Computed values

PBEsol run on ordered Ta0.5Nb0.5W [#225] finished: volume = 16.5 Å³ per atom
DD-r2SCANH run on half-Heusler ZrPdGe [#216], Ni substituting for Pd, 1 in 16 finished: calculated widest gap near the Fermi level = 0.879 eV, calculated gap between filled and empty levels = 0.879 eV
SevenNet-l3i5 (machine-learned potential) run on SrZnBiF [#129], Sn substituting for Bi, 1 in 8 finished: substitution energy = -0.33 eV
HSE06+D3(BJ) run on HgO (mercury(II) oxide) [#15], Al substituting for Hg, 1 in 18 finished: calculated widest gap near the Fermi level = 1.937 eV, calculated gap between filled and empty levels = 0.000 eV [observed: undoped HgO (Pnma): band gap 2.2 eV (at an unstated temperature)]